We ran r²SCAN on ZrMoN2 in R-3m (at 5 GPa) and found that its lattice parameter a is 3.181 Å, its c is 14.89 Å, its mass per unit volume is 8.214 g/cm^3, its mean distance to the closest neighbouring atom is 2.216 Å, its d_min(N–first shell) is 2.216 Å and its largest N–ligand distance in the first coordination shell is 2.217 Å. When orthorhombic GeSi11 in Pmm2 is calculated with r²SCAN, the lattice parameter a is 3.860 Å, the b-axis length is 11.59 Å, the c is 5.451 Å, the mass per unit volume is 2.600 g/cm^3 and the mean distance to the closest neighbouring atom is 2.357 Å. When cubic Ti2AlO4 in Fd-3m (under 3 GPa pressure) is calculated with PBEsol, the lattice parameter a is 8.234 Å, the mass per unit volume is 4.444 g/cm^3, the mean distance to the closest neighbouring atom is 1.847 Å, the d_min(Al–first shell) is 1.757 Å, the largest Al–ligand distance in the first coordination shell is 1.757 Å and the volume change is -1.288 %. When trigonal YScGaN3 in P3m1 is calculated with PBEsol, the lattice parameter a is 3.233 Å, the c is 7.690 Å, the mass per unit volume is 5.860 g/cm^3, the mean distance to the closest neighbouring atom is 2.239 Å, the d_min(Y–first shell) is 2.344 Å and the largest Y–ligand distance in the first coordination shell is 2.348 Å. When rhombohedral ordered In0.5Al1.5O3 in R32 ((0001) biaxial strain, ε = +1%) is calculated with PBEsol, the lattice parameter a is 5.009 Å, the c is 26.63 Å, the mass per unit volume is 5.024 g/cm^3, the mean distance to the closest neighbouring atom is 1.906 Å, the d_min(In–first shell) is 2.089 Å and the largest In–ligand distance in the first coordination shell is 2.248 Å. When trigonal Ag6Ti2CrF18 in P-3m1 is calculated with PBE+U, the lattice parameter a is 10.03 Å and the c is 4.888 Å. We ran PBE on a 2D slab of W2MoS5Se and found that its lattice parameter a is 3.210 Å, its b-axis length is 16.66 Å, its mean distance to the closest neighbouring atom is 2.427 Å and its thickness d from the bottommost to the topmost atom is 3.317 Å. When orthorhombic ordered Sn0.5Ge0.5 in Imm2 is calculated with r²SCAN, the lattice parameter a is 4.324 Å, the b-axis length is 4.334 Å, the c is 18.47 Å, the mass per unit volume is 5.509 g/cm^3, the mean distance to the closest neighbouring atom is 2.616 Å and the d_min(Sn–first shell) is 2.650 Å. We ran PBE+D3(BJ) on rhombohedral Nb2S2TeSe in R3m ((0001) biaxial strain, ε = +1.5%) and found that its lattice parameter a is 3.474 Å, its c is 73.43 Å, its mass per unit volume is 5.926 g/cm^3, its mean distance to the closest neighbouring atom is 2.550 Å, its d_min(Se–first shell) is 2.628 Å and its largest Se–ligand distance in the first coordination shell is 2.630 Å. We ran PBE+D3(BJ) on CdSnO2 in P21/m (at 9 GPa) and found that its lattice parameter a is 5.009 Å, its b-axis length is 3.316 Å, its c is 7.361 Å, its mass per unit volume is 7.189 g/cm^3 and its mean distance to the closest neighbouring atom is 2.100 Å. We ran PBEsol on tetragonal AlNbO4 in P-4m2 (under 6 GPa pressure) and found that its lattice parameter a is 3.349 Å, its c is 5.046 Å, its mass per unit volume is 5.395 g/cm^3, its mean distance to the closest neighbouring atom is 1.889 Å and its mean distance d_avg of the 4 nearest atoms from the Al site is 1.890 Å. We ran PBE on orthorhombic Ge2N2O in Imm2 ([010] axis strained uniaxially by -3%) and found that its lattice parameter a is 3.097 Å, its b-axis length is 9.049 Å, its c is 4.991 Å, its mass per unit volume is 4.495 g/cm^3, its mean distance to the closest neighbouring atom is 1.804 Å and its d_min(Ge–first shell) is 1.775 Å. When monoclinic YScTa2O8 in P2 is calculated with r²SCAN, the lattice parameter a is 4.973 Å, the b-axis length is 5.685 Å, the c is 5.201 Å, the mass per unit volume is 7.055 g/cm^3, the mean distance to the closest neighbouring atom is 1.968 Å and the lattice angle β of the conventional cell is 93.24 °. In experiments on BiFeO3 (R3c), the density is 8.37 g/cm³. We ran rev-vdW-DF2 on BiFeO3 in P4mm and found that its lattice parameter a is 3.715 Å, its c is 4.749 Å, its mass per unit volume is 7.927 g/cm^3, its mean distance to the closest neighbouring atom is 1.995 Å, its d_min(Fe–first shell) is 1.854 Å and its largest Fe–ligand distance in the first coordination shell is 1.969 Å. Experimentally, BaTiO3 (P4mm) at ambient pressure has a = 4, c = 4.017 Å (diffraction) and a density of 6 g/cm³ (300 K). When tetragonal BaTiO3 in P4mm (at 4 GPa) is calculated with PBEsol, the lattice parameter a is 3.943 Å, the c is 3.987 Å, the mass per unit volume is 6.247 g/cm^3, the mean distance to the closest neighbouring atom is 2.089 Å, the d_min(Ti–first shell) is 1.864 Å and the largest Ti–ligand distance in the first coordination shell is 2.124 Å. We ran PBE on tetragonal BaSrTi2O6 in P4/mmm (under 6 GPa pressure) and found that its lattice parameter a is 3.944 Å, its c is 7.882 Å, its mass per unit volume is 5.644 g/cm^3, its mean distance to the closest neighbouring atom is 2.122 Å, its d_min(Sr–first shell) is 2.740 Å and its largest Sr–ligand distance in the first coordination shell is 2.789 Å.